Simulation summary

Q: What does r²SCAN give for CoIrGe$_{2}$ (Pmn2$_{1}$, no. 31) (+1% uniaxial strain along [010]) (remark: without LO-TO splitting)?
A: The top zone-centre optical mode is 285 1/cm.

Task: estimate the r²SCAN result for HfPt$_{2}$Ga (P6$_{3}$/mmc, no. 194) (+0.75% biaxial strain in the (11-20) plane) (remark: without LO-TO splitting).
Answer: top zone-centre optical mode 224 1/cm

Q: What does PBE0 give for K$_{2}$SeCl$_{4}$ (I4/mmm, no. 139) (on the lattice of K2TeCl4) (remark: without LO-TO splitting)?
A: The top zone-centre optical mode is 266 1/cm.

Task: estimate the PET-MAD-S 1.6 (machine-learned potential) result for Ag2GaTlO4 (P-3m1) (remark: without LO-TO splitting).
Answer: top zone-centre optical mode 634 1/cm

Q: What does HSE give for In$_{2}$Ga$_{2}$Sb$_{3}$As (P3m1, no. 156) (remark: without LO-TO splitting)?
A: The top zone-centre optical mode is 223 1/cm.

Q: What does r²SCAN give for ScMo$_{5}$ (C2/m, no. 12) (+1.5% biaxial strain in the (001) plane, other dimensions held) (remark: without LO-TO splitting)?
A: The top zone-centre optical mode is 280 1/cm.

Q: What does r²SCAN give for ScTi$_{3}$Sb$_{2}$P$_{2}$ (P3m1, no. 156) (remark: without LO-TO splitting)?
A: The top zone-centre optical mode is 387 1/cm.

Task: estimate the GGA-PBEsol result for CuMgPtSb (F-43m, no. 216) (remark: without LO-TO splitting).
Answer: top zone-centre optical mode 239 1/cm

Task: estimate the r²SCAN result for In5PAs3Sb (R3m) (remark: without LO-TO splitting).
Answer: top zone-centre optical mode 309 1/cm

Task: estimate the GGA-PBEsol result for calcium magnesium silicide (P6$_{3}$mc, no. 186) (remark: without LO-TO splitting).
Answer: top zone-centre optical mode 321 1/cm

Q: What does PET-OMAD-S (machine-learned potential) give for PbMg2H6 (P4/mmm) (remark: without LO-TO splitting)?
A: The top zone-centre optical mode is 1715 1/cm.

Task: estimate the GGA-PBEsol result for cristobalite-type boron arsenate (+1.2% biaxial strain in the (110) plane) (remark: without LO-TO splitting).
Answer: top zone-centre optical mode 940 1/cm

Task: estimate the PET-OMat-S (machine-learned potential) result for SrAg$_{4}$Sb$_{2}$ (R-3m, no. 166) (remark: without LO-TO splitting).
Answer: top zone-centre optical mode 134 1/cm

Task: estimate the GGA-PBEsol result for CdZnTe$_{2}$ (R3m, no. 160) (+6.75% shear strain between [1-100] and [0001]) (remark: without LO-TO splitting).
Answer: top zone-centre optical mode 177 1/cm

Q: What does PET-OMat-S (machine-learned potential) give for Mg$_{2}$HgZn$_{2}$S$_{5}$ (R3m, no. 160) (remark: without LO-TO splitting)?
A: The top zone-centre optical mode is 379 1/cm.

Task: estimate the SevenNet-l3i5 (machine-learned potential) result for indium orthovanadate-I (remark: without LO-TO splitting).
Answer: top zone-centre optical mode 939 1/cm
As measured, InVO4 (Cmcm) has a highest zone-centre phonon of 918 cm⁻¹ (Raman).